Crystal, Symmetry, Method, Atomic volume [Å^3/atom], experiment
LuCo3B2, P6/mmm, r2SCAN, 10.5, volume = 10.77 Å³/atom (diffraction)
BaTe4O9, C2/c, HSE06+D3, 16.2, "volume = 16.88 Å³/atom (293 K, diffraction)"